Simulation summary

Ga2SiTe [I-42d]; an optimally tuned hybrid with spin-orbit coupling; computed band-gap energy: 1.25 eV
SrGa2As2 [P2/m]; DD-RSH-CAM with spin-orbit coupling; computed band-gap energy: 0.91 eV
Mn2VAl [Fm-3m]; DFT-r2SCAN; computed band-gap energy: 0.00 eV
Y15FeGe16O56 [Cm]; DFT-HSE06; computed band-gap energy: 3.67 eV
Mg5CdS6 [C2/m]; DFT-HSE06; computed band-gap energy: 3.08 eV
Sr2MnZrO6 [Fm-3m]; DFT-HSE06; computed band-gap energy: 3.47 eV
Ga4SnSb2Se [I-4]; DFT-HSE06; computed band-gap energy: 0.42 eV
B1 SrTe; DFT-HSE06; computed band-gap energy: 2.49 eV [lab value: smallest direct gap 3.6 eV (optical spectroscopy)]
BaAg2O2 [I41/amd]; DFT-HSE06; computed band-gap energy: 3.09 eV
IrZn15Sn16Sb32 [P-4]; HSEsol; computed band-gap energy: 0.00 eV
Cs3AgTe2 [R-3c]; DFT-HSE06; computed band-gap energy: 2.71 eV
Sr4Nb2O9 [P63/m]; G0W0 with spin-orbit coupling; computed band-gap energy: 6.18 eV
CuIn3P2Te2 [P-4m2]; DFT-HSE06; computed band-gap energy: 0.80 eV
Ge2TeS [P21/m]; DFT-HSE06; computed band-gap energy: 0.69 eV
RbAg3S2 [C2/m]; DD-r2SCANH with spin-orbit coupling; computed band-gap energy: 1.45 eV
Sn3GeTe4 [Pm-3m]; DFT-HSE06; computed band-gap energy: 0.00 eV
Li3Sc5Te8 [R-3m]; r2SCAN+rVV10; computed band-gap energy: 0.00 eV
PbZrO3 [I4/m]; HSEsol; computed band-gap energy: 3.24 eV
SrTeO4 [Pbcn]; r2SCAN+rVV10; computed band-gap energy: 3.19 eV
zinc-blende GaN; DFT-HSE06; computed band-gap energy: 3.05 eV [lab value: band gap 3.3 eV (zincblende, 0 K, direct)]
Cd2ZnTe2Se [Cmc21]; DD-r2SCANH with spin-orbit coupling; computed band-gap energy: 1.87 eV
Ba4SnS5 [I4]; DD-r2SCANH with spin-orbit coupling; computed band-gap energy: 3.04 eV
KAsBr4 [C2/c]; DFT-HSE06; computed band-gap energy: 3.55 eV
Ga7Al8BAs8P8 [P1]; r2SCANh; computed band-gap energy: 2.07 eV
Si2Se [Cmcm]; DFT-HSE06; computed band-gap energy: 0.56 eV
GaCrTeO6 [P42nm]; r2SCAN+rVV10; computed band-gap energy: 1.69 eV
Sr3Ga3Ge2SbO14 [P321]; DFT-r2SCAN; computed band-gap energy: 3.92 eV
Zr4SiC2 [Cmcm]; DFT-r2SCAN; computed band-gap energy: 0.00 eV
NaScSi2O6 [C2/c]; DFT-HSE06; computed band-gap energy: 7.08 eV
TlBF4 [Pnma]; G0W0 with spin-orbit coupling; computed band-gap energy: 9.04 eV
ZnInAsTe [Pmn21]; DFT-HSE06; computed band-gap energy: 1.24 eV
NdBi2AuO4 [P4/mmm]; DFT-HSE06 (remark: 4f levels left out); computed band-gap energy: 1.16 eV